Computed values

Calculations on InMnNi₂ (Fm-3m) with r2SCAN+rVV10 yield a mean atomic volume of 13.5 Å³/atom. In the lab, it shows a volume of 14.01 Å³/atom (diffraction).

With PBE, we obtain for cubic ZrBaO₃ (Pm-3m) a mean atomic volume of 15.1 Å³/atom. When it is measured, the volume is 14.73 Å³/atom (diffraction).

Calculations on Re₂O₇ (P2₁2₁2₁) with PET-MAD (a learned potential that was trained on r2SCAN), at its own relaxed structure and not DFT's yield a mean atomic volume of 14.8 Å³/atom. Experimentally, it has a volume of 14.38 Å³/atom (diffraction).

With r2SCAN, we obtain for sillenite-type Bi₁₂GeO₂₀ a mean atomic volume of 16.0 Å³/atom. In the lab, Bi12GeO20 (I23) shows a volume of 15.82 Å³/atom (diffraction).

With r2SCANh, we obtain for α-ThSi2-type LaSi₂ (I4₁/amd) a mean atomic volume of 21.9 Å³/atom.

Calculations on TmPO₄ (I4₁/amd) with vdW-DF2 yield a mean atomic volume of 12.2 Å³/atom. Measurements on it find a volume of 11.62 Å³/atom (diffraction).

With BEEF-vdW, we obtain for Ti₃O₇H₂ (C2/m) a mean atomic volume of 12.3 Å³/atom. When it is measured, the volume is 11.31 Å³/atom (300 K, diffraction).

With MACE-MPA-0 (a learned potential that was trained on PBE), at its own relaxed structure and not DFT's, we obtain for HfAu (P4/nmm) a mean atomic volume of 19.2 Å³/atom.